Computed values

Calculations on Cs2GeF2Cl4 (space group I4/mmm) (+3% biaxial strain in the (001) plane, other dimensions held) with DD-PBE0 yield a calculated direct band gap of 7.048 eV. Calculations on rubidium bisulfide (space group Cmcm) (at a pressure of 6 GPa) with M06-SX yield a calculated direct band gap of 4.431 eV. With HSE06+D3(BJ), we obtain for Ga₄Te₃Se (space group P3m1) (at a pressure of 6 GPa) a calculated direct band gap of 1.172 eV. With HSE06 hybrid DFT, we obtain for BAl₂N₃ (space group Cc) a calculated direct band gap of 4.575 eV. With HSE06 hybrid DFT, we obtain for Mg₂Cd₄ZnSe₇ (space group R3m) a calculated direct band gap of 1.882 eV. Calculations on silicon(IV) oxide (space group R32) with HSE06 hybrid DFT yield a calculated direct band gap of 7.519 eV. When SiO2 (P42/mnm) is measured, the optical gap is 8.75 eV (single crystal, 290 K, optical absorption threshold). Calculations on strontium gallium tantalate (space group C2/m) (at the lattice parameters of Sr₂InTaO₆) with TPSSh yield a calculated direct band gap of 4.794 eV. Calculations on K₄InI₃Br₂ (space group C2/m) (+3% strain along the [010] axis, no transverse cell relaxation) with r2SCAN meta-GGA yield a calculated direct band gap of 3.111 eV. With DFT (PBEsol), we obtain for WMoO₆ (space group R3m) (+2% strain along the [0001] axis, no transverse cell relaxation) a calculated direct band gap of 1.957 eV. Calculations on AlB₄N₅ (space group I-4m2) with DFT-LDA yield a calculated direct band gap of 3.666 eV. Calculations on cadmium orthosilicate (space group I-42d) with CAM-B3LYP+SOC yield a calculated direct band gap of 6.468 eV. Calculations on AlBN2 (space group P3m1) (at 2 GPa) with PBEsol0 yield a calculated direct band gap of 7.368 eV.